Simulation summary

Compound & Space group & Case & Theory & Remark & Result & experiment \\
\hline
corundum-type Mg$_4$Ta$_2$O$_9$ & - & - & HSE06+D3 & the highest of several in any direction & wavenumber of the LO mode at the zone centre 836 cm⁻¹ & - \\
GdPd & Cmcm & - & r2SCANh & - & net spin moment 3.77 Bohr magnetons per atom & - \\
Heusler Ni$_2$TiGa & - & - & AM05 & - & formation energy from the elements -0.59 eV atom⁻¹ & formation enthalpy -0.4405 eV/atom (298 K, direct reaction calorimetry) \\
diamond (carbon) & - & - & BEEF-vdW & - & lattice constant a 3.570 Å & a = 3.567 Å (diamond, natural diamond) \\
Ag$_3$CuS$_2$ & I4$_1$/amd & at the r2SCAN geometry & r2SCAN with spin-orbit coupling & - & computed minimum vertical gap between the valence and conduction bands 0.46 eV & band gap 1.05 eV (room-temperature tetragonal, powder, 300 K, diffuse reflectance) \\
defect chalcopyrite CdGa2S4 & I-4 & on the r2SCAN structure & PBEsol with ACBN0's U's & - & computed electronic band gap 3.26 eV & band gap 3.44 eV (298 K, direct; nature of gap disputed, absorption) \\
rock-salt quicklime & - & - & r2SCAN+rVV10 & - & lattice constant a 4.780 Å & a = 4.8 Å (sodium chloride structure, 298 K) \\
EuIrGe3 & I4mm & - & r2SCAN0 & - & bulk modulus 104 GPa & bulk modulus 100 GPa (powder, 295 K, synchrotron XRD to 38 GPa in neon) \\